When CeS (Fm-3m) is measured, the volume is 24.11 Å³/atom (diffraction). Calculations on CeS (Fm-3m) with r2SCAN0 yield a volume of 24.4 Å³ per atom.
Experiment gives YSb (Fm-3m) a bulk modulus of 66 GPa (NaCl type). Calculations on rock-salt yttrium antimonide with revPBE+D3 yield a bulk modulus of 66 GPa.
Experiment gives SiI4 (Pa-3) a volume of 42.98 Å³/atom (diffraction). Calculations on SiI₄ (silicon tetraiodide) (Pa3̄) with PBE0 yield a volume of 54.6 Å³ per atom.
When ZrNi (Cmcm) is measured, the formation enthalpy is -101 kJ/mol, or -0.5234 eV/atom (298 K, direct synthesis calorimetry). With PBE+D3, we obtain for B33 ZrNi (Cmcm) a formation energy of -0.48 eV per atom.